First-principles data

orthorhombic SnGeO4 (space group #65); PBE+D3(BJ); computed direct gap Eg,dir: 0.584 eV
trigonal GeSi2 (space group #164), -2% (0001) biaxial strain; GW (G0W0 from PBEsol); computed direct gap Eg,dir: 2.091 eV
trigonal Ge2SiC3 (space group #156); PBEsol0; computed direct gap Eg,dir: 4.147 eV
cubic Na6NI3 (space group #225); hybrid DFT (HSE06); computed direct gap Eg,dir: 1.523 eV
trigonal MgZnO2 (space group #156), shear strain of +4.5% between the [1-100] and [11-20] directions; DFT (LDA); computed direct gap Eg,dir: 1.580 eV [measured: MgZnO2 (alloy, P63mc): band gap 4.5 eV (film)]
orthorhombic In2ClI (space group #38); HSE06@PBE; computed direct gap Eg,dir: 1.679 eV
trigonal WMoSe4 (space group #164), +1.5% (0001) biaxial strain; PBE0@PBE; computed direct gap Eg,dir: 2.461 eV [measured: unstrained WMoSe4 (alloy, P63/mmc): smallest direct gap 1.56 eV (optical absorption at room temperature)]
Ga8Se7S (space group P3m1); HSE06@PBE; computed direct gap Eg,dir: 1.501 eV
LuInN2 (space group P3m1); hybrid DFT (HSE06); computed direct gap Eg,dir: 2.136 eV
WS2, sheet, +2% biaxial strain in its plane; HSE06@PBE; computed direct gap Eg,dir: 2.045 eV
LiSbZr2Se6 (space group Pmm2), at 2 GPa; HSE06@PBE; computed direct gap Eg,dir: 1.744 eV
2H β-gallium selenide, -1% (0001) biaxial strain; HSE06@PBE; computed direct gap Eg,dir: 1.847 eV [measured: unstrained GaSe (P63/mmc): smallest direct gap 1.97 eV (powder, diffuse reflectance)]
α-lithium gallate (space group #166), -1.5% strain along [0001], no Poisson relaxation; GW (G0W0 from PBE); computed direct gap Eg,dir: 6.342 eV [measured: unstrained LiGaO2 (Pna21): band gap 5.2 eV]
cubic indium phosphide (space group #216); HSE06@PBE; computed direct gap Eg,dir: 1.242 eV [measured: band gap 1.3 eV (sphalerite)]
rhombohedral Al4PAs2Sb (space group #160), +1% strain along [0001], no Poisson relaxation; B3LYP; computed direct gap Eg,dir: 1.909 eV
Ge2SSe, sheet, +2.4% biaxial strain in its plane; LDA (VWN); computed direct gap Eg,dir: 1.248 eV
orthorhombic GeSi2O6 (space group #21); HSE06@PBE; computed direct gap Eg,dir: 6.768 eV
elpasolite CLLC (space group #225); DFT (r2SCAN); computed direct gap Eg,dir: 5.194 eV
rhombohedral ScInO3 (space group #161), under an applied pressure of 12 GPa; hybrid DFT (HSE06); computed direct gap Eg,dir: 4.811 eV
cubic K2AgSbI6 (space group #225); DFT-PBEsol; computed direct gap Eg,dir: 1.347 eV
orthorhombic niobium pentoxide (Nb2O5) (space group #55); r²SCAN+rVV10; computed direct gap Eg,dir: 3.012 eV [measured: Nb2O5 (orthorhombic T-phase, Pbam): band gap 3.42 eV (powder, UV-vis spectroscopy)]
tetragonal Zn3SSe2 (space group #119); PBE0@PBE; computed direct gap Eg,dir: 3.385 eV
hexagonal rubidium antimonide (space group #194), uniaxial [1-100] strain of -4.5%; PBE0@PBE; computed direct gap Eg,dir: 1.430 eV [measured: unstrained Rb3Sb (β, Fm-3m): band gap 1.0 eV]
orthorhombic Sn2S3Se (space group #46), -1% (001) biaxial strain; PBE+D3; computed direct gap Eg,dir: 0.694 eV
Hf2Si3C5 (space group P3m1), +3% biaxial strain in the (11-20) plane; LDA (VWN); computed direct gap Eg,dir: 1.032 eV
spinel Y2CdS4 (space group Fd-3m), +1.5% biaxial strain in the (001) plane; PBE0; computed direct gap Eg,dir: 2.820 eV
MgCd2S3 (space group P63mc), at 6 GPa; DFT (r2SCAN); computed direct gap Eg,dir: 2.353 eV
H2ZrWO6 (space group R-3); DFT-PBEsol; computed direct gap Eg,dir: 2.474 eV
orthorhombic ZnGeN2 (space group Pna21); DFT (r2SCAN); computed direct gap Eg,dir: 2.232 eV [measured: band gap 3.3 eV (orthorhombic)]
cotunnite (PbCl2) (space group Pnma), +1.6% uniaxial strain along [100]; DFT-PBEsol; computed direct gap Eg,dir: 3.888 eV [measured: unstrained PbCl2 (orthorhombic, Pnma): band gap 4.86 eV (5 K, from n=1 and n=2 excitons, assumed hydrogenic, exciton series)]
PbSbAsO6 (space group P312), -2.4% biaxial strain in the (0001) plane; hybrid DFT (HSE06); computed direct gap Eg,dir: 4.048 eV
orthorhombic SnGeSi2O8 (space group #47), +1.5% strain along [010], no Poisson relaxation; revPBE+D3(BJ); computed direct gap Eg,dir: 1.880 eV